* NbSbTi [No. 129]: PET-MAD-S 1.6 (machine-learned potential) volume per atom 18.8 Å^3/atom
* HfS<sub>3</sub> [No. 11], [010] axis strained uniaxially by -4.5%: optB88-vdW computed minimum direct energy gap 0.761 eV [experiment: HfS3 (monoclinic ZrSe3-type, P21/m): smallest direct gap = 2.3 eV (nanostructure, UV-vis-NIR absorption)]